Calculations on CsSnI2Br perovskite in P4/mmm with GGA-PBEsol yield a Hill-averaged shear modulus G_H of 8.68 GPa, an aggregate Young's modulus Y (VRH) of 22.65 GPa, an elastic tensor component C11 of 46.31 GPa, an elastic tensor component C12 of 4.43 GPa, an elastic tensor component C13 of 6.00 GPa and an elastic tensor component C33 of 48.56 GPa.
Calculations on HfSi5N8 in I-4 (+1.6% uniaxial strain along [001], other dimensions held) with GFN1-xTB (tight binding) yield a computed E_gap of 2.01 eV.
Calculations on ZnNaHBr2 in Pmmm with SevenNet-0 (machine-learned potential) (remark: without LO-TO splitting) yield a top zone-centre optical mode of 1665 cm⁻¹.
With HSE06@PBE, we obtain for a sheet of GeS (-2% biaxial strain in its plane) a valence band maximum below the vacuum level of 5.16 eV.
With PET-OMat-S+D3(BJ) (machine-learned potential), we obtain for In4AlP3Sb2 in Cm a softest optical mode frequency at q = 0 (negative if unstable) of 31.65 cm⁻¹.
Calculations on zinc silicon nitride in P3m1 (under an applied pressure of 3 GPa) with rSCAN yield a computed E_gap of 0.97 eV.
With GGA-PBE, we obtain for ScTaO4 in I-4m2 (on the lattice of YTaO4) a softest optical mode frequency at q = 0 (negative if unstable) of -69.73 cm⁻¹, an orientationally averaged electronic relative permittivity ε_r,∞ of 4.819, a n_∞ (orientational average) of 2.195 and a birefringence n_∥ − n_⊥ relative to the optic axis of -0.085.
With PET-OMAD-S (machine-learned potential), we obtain for GeSi6C7 in R3m a ΔE_f of -0.17 eV atom⁻¹.
Calculations on TlInP2 in R3m (+2% biaxial strain in the (11-20) plane) with HSE (remark: doubtful: the step to a band edge, which was taken from another method's bands, may not hold here) yield a computed E_gap of 0.00 eV.
Calculations on tetragonal lead(II) titanate in P4mm (under biaxial strain of -0.8% in the (001) plane) with PET-MAD-S 1.6 (machine-learned potential) yield a strain energy of 0.584 meV atom⁻¹ and a ⟨σ_∥⟩ (tension positive) of -0.818 GPa.
Calculations on ordered InP0.5As0.5 in P3m1 with GGA-PBEsol yield a softest optical mode frequency at q = 0 (negative if unstable) of 28.98 cm⁻¹.
With GGA-PBEsol, we obtain for SnZnPt2 in F-43m (under an applied pressure of 8 GPa) an a of 6.295 Å, a ρ of 15.29 g/cm^3, a nearest-neighbor distance averaged over all atoms of 2.726 Å, a minimum first-shell coordination distance d_min of Sn of 2.726 Å, a maximum first-shell Sn–neighbour separation r_max of 2.726 Å and a volumetric change of -4.327 %.
Calculations on BST 50/50 in R3m with GGA-PBEsol yield a ΔE_f of -3.24 eV atom⁻¹.
With GGA-PBE, we obtain for C15 Ir2Zr (remark: without LO-TO splitting) a top zone-centre optical mode of 248 cm⁻¹.
Calculations on vanadium metal in Im-3m with GGA-PBEsol yield a DOS near E_F (about ±0.2 eV) of 1.714 states/eV per atom, an average electron speed at the Fermi level of 4.092 10⁵ m/s, a direction-averaged ω_p of 8.424 eV and a directionally averaged resistivity–mean free path product of 3.372 10⁻¹⁶ Ω m². Measurements on it find a plasma energy of 5.2 eV.
With DFT-LDA, we obtain for FeO in Fm-3m (+2% biaxial strain in the (001) plane) a ρ of 6.441 g/cm^3, a nearest-neighbor distance averaged over all atoms of 2.041 Å, a minimum first-shell coordination distance d_min of O of 2.041 Å, a maximum first-shell O–neighbour separation r_max of 2.130 Å and a strain component in the direction normal to (001) of -2.240 %. When unstrained FeO (Fm-3m) is measured, the density is 5.74 g/cm³.
With GGA-PBE, we obtain for zinc telluride in P63mc a computed E_gap of 1.07 eV. In experiments on ZnTe (sphalerite, F-43m), the band gap is 2.25 eV (at Γ).
With GFN1-xTB (tight binding), we obtain for ordered AlP0.5As0.5 in R3m ((0001) plane strained biaxially by +2.4%, remaining dimensions unchanged) a strain energy of 12.03 meV atom⁻¹ and a ⟨σ_∥⟩ (tension positive) of 3.512 GPa.
With PET-MAD-S 1.6 (machine-learned potential), we obtain for In4O4SSe in Pmmm (under biaxial strain of -1% in the (001) plane) a strain energy of 2.404 meV atom⁻¹ and a ⟨σ_∥⟩ (tension positive) of -2.234 GPa.
Calculations on PdIn in Pm-3m with GGA-PBEsol yield a DOS near E_F (about ±0.2 eV) of 0.349 states/eV per atom and an average electron speed at the Fermi level of 10.24 10⁵ m/s.
With GGA-PBE, we obtain for Rh3MoZr2 in R-3m (under biaxial strain of +3% in the (0001) plane) an atomic volume of 17.7 Å³ per atom.
Calculations on AuK3H4O4 in Imm2 with SevenNet-l3i5 (machine-learned potential) yield an atomic volume of 14.1 Å³ per atom.
With GGA-PBE, we obtain for SnZnPb4Te6 in P-3m1 an atomic volume of 33.0 Å³ per atom.
Calculations on β-moly disilicide (under biaxial strain of +3.6% in the (0001) plane) with PET-OMAD-S (machine-learned potential) yield a strain energy of 34.71 meV atom⁻¹ and a ⟨σ_∥⟩ (tension positive) of 10.79 GPa.
With GGA-PBE, we obtain for Zn2Ti in Fd-3m (relaxed from the R32 structure) (remark: doubtful: it includes the strain energy of another functional's geometry) a ΔE relative to P63/mmc of -25.22 meV atom⁻¹.
With GGA-PBEsol, we obtain for Zn3SrO4 in R-3m an atomic volume of 11.3 Å³ per atom.
With r²SCAN, we obtain for HfGe2Si3N8 in C2 (-3% biaxial strain in the (001) plane) a ⟨σ_∥⟩ (tension positive) of -13.75 GPa.
Calculations on ScVAs3I3 in Pm (+1.2% biaxial strain in the (001) plane) with PBE+D3(BJ) yield a magnetic moment per atom of 0.27 μB/atom.
With Tersoff (force field), we obtain for ordered Si0.5Ge0.5 in Cm an atomic volume of 21.3 Å³ per atom.
With SevenNet-0 (machine-learned potential), we obtain for Mg3ZnSi2O8 in R-3m an elastic tensor component C44 of 96.26 GPa.
With GGA-PBE, we obtain for hafnium(IV) silicate in C2 an atomic volume of 20.4 Å³ per atom. Experiment gives HfSiO4 (I41/amd) a volume of 10.73 Å³/atom (diffraction).
Calculations on Ti2AuScO6 in I-42m with GGA-PBE yield a ΔE_f of -2.39 eV atom⁻¹.